[HISS] Lu1 N2 Sc1 (space group C2/m): theoretical Eg = 1.37 eV
[DFT (PBEsol)] O6 Si1 Sn1 Sr2 (space group P2_1): static εr = 10.4
[DFT (r2SCAN)] TaNO (space group C2/m), -1.5% uniaxial strain along [001]: lattice constant a = 13.08 angstrom, b lattice parameter = 3.866 angstrom, length of lattice vector c = 6.621 angstrom, density ρ = 8.734 g/cm^3, average nearest-neighbour interatomic distance = 1.940 angstrom, distance from tantalum to the closest atom in its first coordination shell = 1.899 angstrom [lab value: TaNO (C2/m): a = 12.931, b = 3.874, c = 6.698 Å (powder X-ray diffraction, on the paper's own axes)]
[WC] MoNi2 (space group Fd-3m), on the lattice of NbNi2: DOS near EF (about ±0.2 eV) = 1.464 states/eV per atom, max. atomic spin moment ms = 0.000 μ_B